Crystal, Space group, Case, Method, Remark, Result, measured
Mn4ScTi, F-43m, -, PET-OMat-S (machine-learned potential), -, B0 166 GPa, -
CsPt2Se3, R-3m, -, SCAN, doubtful: it includes the strain energy of another functional's geometry, formation energy per atom -0.80 eV atom⁻¹, -
Fe2Al, I4/mcm, -, SOGGA, -, average DOS within approximately ±0.2 eV of the Fermi level 0.769 states/eV per atom; spin polarisation near the Fermi level -38.78 %; maximum site-projected spin moment 2.162 μB, -
Au5Sn, R32, +0.75% uniaxial strain along [0001], r2SCAN, "doubtful: the k-mesh, or the interpolation on it, may be too coarse", elastic strain energy 0.282 meV atom⁻¹; applied uniaxial stress (σ > 0 for tension) 0.719 GPa, -
Ca2SnSiAs4, I-4, -, PET-OMAD-S (machine-learned potential), -, minimum optical phonon frequency ω_min at the Γ point (imaginary modes negative) 42.66 cm^-1, -
tin selenide (SnSe), P3m1, same cell size and shape as GeSe, mBEEF, -, average DOS within approximately ±0.2 eV of the Fermi level 0.114 states/eV per atom, -
AuBa2Si, R3m, -, SCAN, doubtful: it includes the strain energy of another functional's geometry, formation energy per atom -0.65 eV atom⁻¹, -
zinc selenide (ZnSe), P3m1, -, HSE06, -, calculated band-gap energy 2.45 eV, "ZnSe (zincblende, F-43m): band gap 2.82 eV (0 K)"
ordered Ga0.8Al0.2Sb, I-4, -, PBEsol, -, "elastic modulus C13 37.86 GPa; elastic modulus C33 81.43 GPa; elastic modulus C44 39.12 GPa; Poisson's ratio (Hill) 0.253; theoretical Vickers hardness (Hv, empirical model) 4.669 GPa; polycrystalline longitudinal elastic wave velocity vl 4.202 km s⁻¹", -
B2 CuPd, -, -, vdW-DF3-opt2, -, average DOS within approximately ±0.2 eV of the Fermi level 0.968 states/eV per atom; avg. Fermi velocity vF 3.130 10⁵ m/s, -
stannite copper cadmium germanium selenide, -, -, PBEsol, -, "minimum optical phonon frequency ω_min at the Γ point (imaginary modes negative) 44.16 cm^-1; lattice thermal conductivity (κxx + κyy + κzz)/3 at room temperature 4.458 W/(m K); κL perpendicular to c at room temperature 4.621 W/(m K); κL,c(300 K) 4.132 W/(m K); isotropic average of the lattice thermal conductivity tensor at room temperature in the absence of isotopic disorder 4.518 W/(m K)", -
ordered Ga0.4In0.6As0.6Sb0.4, Imm2, -, r2SCAN+D4, -, formation energy per atom -0.28 eV atom⁻¹, -
ordered In1.5Ga0.5NAs, Amm2, -, vdW-DF-cx, -, calculated band-gap energy 0.00 eV, -
strontium metatantalate (SrTa2O6), P4/mmm, -, SOGGA, -, formation energy per atom -3.02 eV atom⁻¹, -
vanadium diantimonide (VSb2), I4/mcm, "(110) biaxial strain, ε = -2%", PBEsol, -, average volume per atom 18.9 Å^3/atom, "unstrained VSb2 (I4/mcm): volume 20.18 Å³/atom (293 K, diffraction)"
Co6Ga3NbTi2, Immm, -, LDA, -, magnetization M 0.28 Bohr magnetons per atom, -
BeS3Zn2, Imm2, at 6 GPa, r2SCAN+D3(BJ)-ATM, without LO-TO splitting, highest optical phonon frequency at Γ 594 cm^-1, -
Nb2O8Pd3, P-1, -, PBEsol, -, Hill-averaged shear modulus GH 29.17 GPa; E_Hill 76.24 GPa; Poisson's ratio (Hill) 0.307; polycrystalline longitudinal elastic wave velocity vl 4.150 km s⁻¹; vt (polycrystal) 2.190 km s⁻¹, -
BrCdHO, P63mc, -, HSE06, -, calculated direct band gap 2.876 eV, -
AsO4Sb, I41md, -, HSE06, -, average electron effective mass 0.60 m0, -
Ag3ScIn2Se6, C2/m, -, rVV10, doubtful: it includes the strain energy of another functional's geometry, enthalpy of mixing ΔH_mix from the R-3m end members AgScSe2 and AgInSe2 16.73 meV atom⁻¹, -
cassiterite (tin dioxide), -, +4.5% [100]/[001] shear strain, PET-OMat-S+D3(BJ) (machine-learned potential), -, elastic strain energy 6.797 meV atom⁻¹; shear stress component 3.884 GPa, -
RhAgCu4, P4/mmm, -, PET-OMAD-S (machine-learned potential), -, average volume per atom 12.6 Å^3/atom, -
ordered ZnS0.5Te0.5, R3m, +3.6% [0001]/[1-100] shear strain, r2SCAN, -, calculated direct band gap 0.778 eV, -
half-Heusler BiHfRh, -, -, PBEsol+DMFT, -, largest long-lived d-shell local moment in the paramagnetic state 0.021 μB; instantaneous d-shell moment (maximum over sites) 1.156 μB, -
rhombohedral graphite (carbon), R-3m, "(0001) biaxial strain, ε = -1.6%", r2SCAN+rVV10, -, elastic strain energy 19.04 meV atom⁻¹; average in-plane stress (σxx + σyy)/2 (tensile > 0) -22.34 GPa, -
hafnium trisulfide (HfS3), P21/m, +2% axial strain in the [100] direction, HSE06+D3, -, average volume per atom 20.9 Å^3/atom, -
LiMgN3O6, R3m, -, SevenNet-0 (machine-learned potential), -, average volume per atom 12.1 Å^3/atom, -
Mo7Ta, Cmmm, -, PET-OMAD-S (machine-learned potential), -, B0 250 GPa, -
ordered Sn0.5Ge0.5S0.5Se0.5, R3m, -, MACE-MPA-0 (machine-learned potential), -, minimum optical phonon frequency ω_min at the Γ point (imaginary modes negative) 64.72 cm^-1, -
RuTiV2, F-43m, at 9 GPa, HISS, -, average DOS within approximately ±0.2 eV of the Fermi level 0.915 states/eV per atom; avg. Fermi velocity vF 4.536 10⁵ m/s, -
AuCaMgSi2, I-4m2, -, HSE06, -, average volume per atom 19.4 Å^3/atom, -